First-principles data

hexagonal CrSi₂
functional: GGA-PBEsol
shear modulus: 167 GPa
Young modulus: 397 GPa
lab value: shear modulus 147 GPa, Young's modulus 354.6 GPa

Ba2YF7 in C2/c
functional: r²SCAN
shear modulus: 21 GPa
Young modulus: 59 GPa

Ag₂MnSiS₄ in #82
functional: r²SCAN
shear modulus: 16 GPa
Young modulus: 44 GPa

La₄CoSn in #12
functional: r²SCAN
shear modulus: 16 GPa
Young modulus: 41 GPa

Sr₃FeWO₇ in #107
functional: r²SCAN+U
shear modulus: 69 GPa
Young modulus: 176 GPa

Pr3SbO3 in C2/m
functional: r²SCAN+rVV10
shear modulus: 39 GPa
Young modulus: 103 GPa

Zn₅OSe₄ in #119
functional: r²SCAN
shear modulus: 31 GPa
Young modulus: 82 GPa

Pd₄Ga₃Ge in #146
functional: r²SCAN
shear modulus: 59 GPa
Young modulus: 154 GPa

Sc2SiTe in P63/mmc
functional: r²SCAN
shear modulus: 45 GPa
Young modulus: 113 GPa

perovskite CaSnO₃
functional: r²SCAN+rVV10
shear modulus: 90 GPa
Young modulus: 229 GPa
lab value: shear modulus 89.3 GPa (powder, ultrasonic interferometry)

orthorhombic LaTaO₄
functional: r²SCAN+rVV10
shear modulus: 73 GPa
Young modulus: 188 GPa

CaScRh₂ in #123
functional: r²SCAN
shear modulus: 42 GPa
Young modulus: 111 GPa

Ti₃MoC₄ in #166
functional: r²SCAN
shear modulus: 209 GPa
Young modulus: 504 GPa

Pd₅Te in #12
functional: r²SCAN+rVV10
shear modulus: 29 GPa
Young modulus: 81 GPa

KSc5Se8 in C2/m
functional: r²SCAN+rVV10
shear modulus: 25 GPa
Young modulus: 64 GPa

Y₃PbC in #221
functional: r²SCAN
shear modulus: 64 GPa
Young modulus: 153 GPa

Ta₂MnAl₃ in #166
functional: r²SCAN
shear modulus: 125 GPa
Young modulus: 299 GPa

FeIrO4 in I41md
functional: r²SCAN
shear modulus: 86 GPa
Young modulus: 229 GPa

K₃In₄Bi₄ in #12
functional: r²SCAN+rVV10
shear modulus: 9 GPa
Young modulus: 24 GPa

Lu2O2(O2) in C2/m
functional: r²SCAN
shear modulus: 78 GPa
Young modulus: 203 GPa

La4Bi3Te in I4/mmm
functional: r²SCAN
shear modulus: 30 GPa
Young modulus: 76 GPa

CrO₂ in #62
functional: r²SCAN
shear modulus: 67 GPa
Young modulus: 172 GPa

Cr₃(P₂O₇)₂ in #2
functional: r²SCAN+U
shear modulus: 63 GPa
Young modulus: 154 GPa

La₂SnSe in #141
functional: r²SCAN
shear modulus: 33 GPa
Young modulus: 82 GPa